Computed values

As2CdLi4 (space group R-3m) was studied in r²SCAN, where its atomic volume equals 16.9 Å^3/atom. ZrSe2 (space group R-3m) was studied in rev-vdW-DF2, where its elastic tensor component C44 equals 3.20 GPa and its isotropic Poisson ratio (VRH) equals 0.294. AlP2Pt10Ti (space group I4/mmm) was studied in r²SCAN, where its density of electronic states g(E) within roughly 0.4 eV on either side of the Fermi level equals 0.413 states/eV per atom. moganite (O2Si) was studied in MGGAC, where its reciprocal of the direction-averaged inverse hole effective mass equals 3.114 m_0. Within LDA, AgIn2Sb (space group Amm2) (remark: doubtful: it includes the strain energy of another functional's geometry) is found to have a formation enthalpy of 0.11 eV/atom. Be3N2 (space group P6_3/mmc) was studied in HSE, where its electron effective mass equals 0.34 m_0. Within r2SCAN+D3(BJ), S4Se2SnTa2 (space group P3m1) is found to have a formation enthalpy of -0.79 eV/atom. CaGa6Pt (space group P4/mmm) was studied in PET-OMAD-S (machine-learned potential), where its lowest zone-centre optic mode frequency (negative when imaginary) equals 52.86 cm^-1. IrRu7 (space group Fm-3m) (in the unit cell of IrNi7) was studied in r²SCAN, where its density of electronic states g(E) within roughly 0.2 eV on either side of the Fermi level equals 0.700 states/eV per atom. CoNb2 (space group P-3m1) (in the unit cell of Nb2Ru) was studied in r²SCAN, where its calculated bandgap equals 0.00 eV. Within GGA-PBEsol, AlH6LiTl2 (space group Fm-3m) is found to have an ε(0) of 62.2. Pd3Sb2S8 (space group P-3m1) was studied in rVV10, where its lowest zone-centre optic mode frequency (negative when imaginary) equals 49.34 cm^-1. Al4CoCu (space group C2/m) was studied in LDA, where its density of electronic states g(E) within roughly 0.2 eV on either side of the Fermi level equals 0.316 states/eV per atom. Within r2SCAN+D3(BJ), C11H6ClO3P (space group P-1) (at a pressure of 3 GPa) is found to have an atomic volume of 9.6 Å^3/atom. As measured, C11H6ClO3P (P-1) at ambient pressure has a volume of 11.48 Å³/atom (143 K, diffraction). Within PET-OMAD-S (machine-learned potential), BCaLiN2 (space group I-4m2) is found to have an incompressibility of 61 GPa. In5GaN3As3 (space group P3m1) (at 5 GPa) was studied in r²SCAN, where its density of electronic states g(E) within roughly 0.4 eV on either side of the Fermi level equals 0.264 states/eV per atom. Within LDA (VWN), Au2SnU (space group R-3m) is found to have a net spin moment of 0.00 Bohr magnetons per atom. Al5GaN5As (space group P1) was studied in GGA-PBEsol, where its reciprocal of the direction-averaged inverse hole effective mass equals 0.726 m_0. Within GGA-PBEsol, CsOsBr6 (space group R-3m) (at 1 GPa) is found to have a calculated bandgap of 0.00 eV. GaScZn (space group P-62m) was studied in GGA-PBEsol, where its atomic volume equals 16.9 Å^3/atom. Al7Cu4Ir (space group Cmm2) (at a pressure of 16 GPa) was studied in r²SCAN, where its atomic volume equals 12.7 Å^3/atom. Within MEAM (force field), Pt3V2 (space group Immm) (under biaxial strain of -1.5% in the (100) plane) is found to have an E_strain of 12.83 meV/atom and an average in-plane normal stress (+ tensile, − compressive) of -9.808 GPa. C6H12S2 (space group P-1) was studied in GW (G₀W₀@r2SCAN), where its calculated Eg^dir equals 4.984 eV. rock-salt CaO (under biaxial strain of -3.6% in the (110) plane) was studied in HSE (remark: doubtful), where its E_strain equals 29.70 meV/atom.